rVV10 predicts that monoclinic AsPN2F4 (Cm) (remark: doubtful) has a reciprocal of the direction-averaged inverse hole effective mass of 3.089 m_0.
SCAN0 gives monoclinic ZnCd4S4Te (C2) a computed band gap of 2.08 eV.
DFT (PBEsol) gives neutral scandium on the magnesium site in tetragonal Pd6ScMg (P4/mmm) (32 atoms/cell) a N(E) within ~0.4 eV of EF of 0.788 states/eV per atom.
HSE06 hybrid DFT predicts that TiNi2Al (P63/mmc) has a N(E) within ~0.4 eV of EF of 0.502 states/eV per atom.
r2SCAN+D3(BJ) predicts that the cubic Rh6Mg2C(111) surface (Fm-3m) (4.5 Å thin film) has a N(E) within ~0.2 eV of EF of 1.182 states/eV per atom.
DFT (PBEsol) predicts that tetragonal PtCo3 (I4/mmm) has a N(E) within ~0.2 eV of EF of 1.122 states/eV per atom, a spin polarization around the Fermi energy of -70.55 %, a shear modulus (VRH average) of 111.5 GPa, a Young's modulus E in the Hill approximation of 290.3 GPa, a second-order elastic constant C11 of 322.3 GPa and a second-order elastic constant C12 of 201.6 GPa.
WC predicts that Sc2NbB6 (P6/mmm) has a N(E) within ~0.4 eV of EF of 0.183 states/eV per atom.
MGGAC predicts that A15 Nb3Ge has a N(E) within ~0.4 eV of EF of 1.056 states/eV per atom.
rVV10 predicts that a sheet of Cr2Se2ClI (Pmm2) (1 layer) (remark: doubtful) has a reciprocal of the direction-averaged inverse hole effective mass of 0.310 m_0.
HSEsol gives the tetragonal AuCsC2(110) surface (P4/mmm) (16.7 Å thin film) an ionisation energy of 5.19 eV.
HSE06+D3(BJ) gives a two-dimensional (2D) nanosheet of trigonal IrSF (P3m1) (2-layer slab) (remark: doubtful) an ionisation energy of 5.66 eV.
AM05 gives rhombohedral TaCu3SSe3 (R3m) (remark: doubtful: it includes the strain energy of another functional's geometry) a heat of formation of -0.50 eV/atom.
r2SCAN meta-GGA predicts that scandium-site bismuth (site 1 of 3) in rhombohedral Sc5Y3S8 (R-3m) (site fraction 1/10) has an energy of substitution of 3.95 eV.
HSEsol gives the orthorhombic GeO2(010) surface (Pna21) (7.2 Å thin film) a computed min. direct gap of 4.082 eV. When bulk GeO2 (rutile, P42/mnm) is measured, the band gap is 4.68 eV (10 K, optical absorption).
optB88-vdW predicts that the tetragonal Ni3Pt(100) surface (I4/mmm) (9.0 Å thin film) has a computed band gap of 0.00 eV.
r2SCAN meta-GGA gives palladium-site antimony (site 2 of 2) in orthorhombic AlPd2 (Pnma) (site fraction 1/16) a length of lattice vector a of 5.490 angstrom, a b of 4.080 angstrom, a unit cell dimension c of 7.898 angstrom, a mean distance between the dopant and its 13 nearest neighbours of 2.870 angstrom and a lattice volume change on a per-atom basis of 2.843 %.
r2SCAN+rVV10 predicts that the hexagonal Sc2CS(11-20) surface (P63/mmc) (5.1 Å thin film) has a surface energy γ of 2.14 J m⁻².
HSE06 hybrid DFT gives tetragonal Co2Ge (P4/nmm) a magnetic moment per atom of 1.14 μB per atom.
r2SCAN meta-GGA predicts that lanthanum-site hafnium in tetragonal Ga2ScLa (P4/mmm) (site fraction 1/8) has a length of lattice vector a of 3.524 angstrom, a unit cell dimension c of 7.070 angstrom, a mean distance between the dopant and its 14 nearest neighbours of 3.285 angstrom and a lattice volume change on a per-atom basis of -2.218 %.
r2SCAN meta-GGA predicts that a (100) film of Pd5Ni7 (about 12 Å thick ({10-12} on the underlying hexagonal axes), with Ge for the outermost Pd) has a magnetic moment per atom of 0.51 μB per atom.
optB88-vdW gives LuOBr (R-3m) (remark: doubtful: the cell isn't fully relaxed) an electron band mass of 1.35 m_0.
optPBE-vdW predicts that As substituting for Sn in Cu2ZnSnS4 (I-42m) (1 in 4) has a computed gap between the highest occupied and lowest unoccupied levels of 0.000 eV.
r2SCAN meta-GGA gives ruthenium-site zinc in B2 RuTi (Pm-3m) (site fraction 1/16) a length of lattice vector a of 3.070 angstrom, a mean distance between the dopant and its 8 nearest neighbours of 2.678 angstrom and a lattice volume change on a per-atom basis of 0.308 %.
AM05 gives the hexagonal Sn6Mn6Hf(10-11) surface (P6/mmm) (8.2 Å thin film) a N(E) within ~0.2 eV of EF of 0.657 states/eV per atom, a spin polarization around the Fermi energy of 5.45 % and a largest atomic spin magnetic moment of 2.955 μ_B.
r2SCAN meta-GGA predicts that a neutral H interstitial in La2Ir4ZnGe3 (P-4m2) (30-atom cell) has a N(E) within ~0.4 eV of EF of 0.489 states/eV per atom.
HSE06 hybrid DFT predicts that a neutral missing gallium atom (5-fold site) in tetragonal Ga2NiRhLa (P4/nmm) (30-atom supercell, referenced to the pure elements) (remark: doubtful: it includes the strain energy of another functional's geometry) has a formation enthalpy of 2.91 eV.
PET-MAD-S 1.6 (machine-learned potential) gives monoclinic ZnAg8Au2 (C2/m) an average volume per atom of 17.2 Å³/atom.
DFT (PBEsol) gives a (010)-oriented slab of Ni2VGe (approximately 8 Å thick, indexed in the ordered unit cell, with Co on the outermost Ni sites) a computed band gap of 0.00 eV.
r2SCAN meta-GGA gives orthorhombic Sn2In4Ag2Au3Cu (Fmm2) a N(E) within ~0.4 eV of EF of 0.339 states/eV per atom and an energy relative to the composition-weighted average of Au2AgIn2Sn and Cu2AgIn2Sn in their P-4m2 forms of -0.142 meV/atom.
r2SCAN meta-GGA predicts that a neutral missing cesium atom in elpasolite LaNaCs2Cl6 (Fm-3m) (30-atom supercell, referenced to the pure elements) (remark: doubtful: the cell's symmetry or starting geometry may have kept it from a lower structure) has a formation enthalpy of 6.14 eV.
r2SCAN+rVV10 predicts that rhombohedral CuAgCo2 (R3m) has a computed band gap of 0.00 eV.
HSE06+D3(BJ) gives a neutral Se vacancy (next to 2 Hf and 1 Ta) in TiHfTaSe6 (P1) (36-atom cell, from the pure elements) (remark: doubtful: it includes the strain energy of another functional's geometry) a formation enthalpy of 3.26 eV.